First-principles data

Calculations on AgRuAu2 [I-4m2] with HSE06 yield a mean atomic volume of 16.9 Å³/atom.

Calculations on CaAuAs [P-6m2] (+3% uniaxial strain along [1-100]) with PBEsol yield a mean atomic volume of 22.4 Å³/atom.

With r2SCAN+rVV10, we obtain for GeSbS3 [R3m] a mean atomic volume of 21.7 Å³/atom.

With HSE06, we obtain for CaHfN2 [R-3m] a mean atomic volume of 12.9 Å³/atom.

Calculations on Hg4ZnSTe4 [Cm] with PBEsol yield a mean atomic volume of 31.0 Å³/atom.

With SevenNet-0 (machine-learned potential), we obtain for Li2PdSb [F-43m] a mean atomic volume of 16.4 Å³/atom.

With HSE06, we obtain for Ti3TaNb2W3Al3 [Imm2] (+1% biaxial strain in the (001) plane) a mean atomic volume of 16.4 Å³/atom.

With MACE-MPA-0 (machine-learned potential), we obtain for Na2YScS4 [P2/m] a mean atomic volume of 21.9 Å³/atom.

Calculations on Zr4AgAu3Zn4 [Imm2] with PBEsol yield a mean atomic volume of 17.2 Å³/atom.

With HSE06, we obtain for tetragonal TlInTe2 (at 3 GPa) a mean atomic volume of 30.5 Å³/atom. Measurements on TlInTe2 (I4/mcm) at ambient pressure find a volume of 32.38 Å³/atom (diffraction).

Calculations on TaAl [P2_1/m] with rev-vdW-DF2 yield a mean atomic volume of 16.6 Å³/atom.

With rVV10, we obtain for Co5SbTe2 [I4/mmm] a mean atomic volume of 17.5 Å³/atom.

With PBEsol, we obtain for Hf4ZrRh [P4/mmm] a mean atomic volume of 20.1 Å³/atom.

Calculations on Ir2Rh2Cu [Cm] with SOGGA yield a mean atomic volume of 13.2 Å³/atom.

With mBEEF, we obtain for Mg4SeTe3 [Cmmm] a mean atomic volume of 24.5 Å³/atom.

With PET-OMat-S (machine-learned potential), we obtain for Pt [I4/mmm] a mean atomic volume of 15.8 Å³/atom. When Pt (Fm-3m) is measured, the volume is 15.08 Å³/atom (diffraction).